We ran GFN1-xTB (tight binding) on Si$_{3}$GeSn$_{2}$ in Imm2 and found that its mean atomic volume is 26 Å^3/atom.

We ran DFT-PBE on Mg$_{6}$Zn$_{5}$In in Imm2 and found that its mean atomic volume is 20 Å^3/atom.

When ordered Mg$_{0.2}$Cd$_{0.2}$Hg$_{0.6}$S in Imm2 is calculated with DFT (r2SCAN), the mean atomic volume is 25 Å^3/atom.

We ran DFT-PBE on scheelite-type LuVO4 in I41/a and found that its mean atomic volume is 12 Å^3/atom. When LuVO4 (I41/amd) is measured, the volume is 12.80 Å³/atom (298 K, diffraction).